Simulation summary

HSE03 run on rhombohedral Hf2TaMn3 (space group #166) finished: net magnetization = 1.32 μ_B/atom
r2SCAN+SOC run on TiCr2NbO8 (space group C222), at 6 GPa finished: net magnetization = 0.42 μ_B/atom
HSE06 hybrid DFT run on cubic FeCo2Zn (space group #225) finished: net magnetization = 1.69 μ_B/atom
r2SCAN+SOC run on MnSb2O6 (space group P-31m) finished: net magnetization = 0.56 μ_B/atom [measured: saturation moment per atom 0.5444 μB (powder, in a saturating field, 2.4 K, pulsed-field magnetisation up to 25 T)]
DFT (PBEsol) run on tetragonal Mo3Pt12Al (space group #123), cell parameters taken from Cr3Pt12Al finished: net magnetization = 0.24 μ_B/atom
r2SCAN meta-GGA run on monoclinic BaLaNiSbO6 (space group #8), pressurized to 2 GPa finished: net magnetization = 0.20 μ_B/atom
r2SCAN meta-GGA run on orthorhombic SrFe2O4 (space group #74) finished: net magnetization = 0.00 μ_B/atom
HSE06 hybrid DFT run on tetragonal K2VCl5Br (space group #107) finished: net magnetization = 0.11 μ_B/atom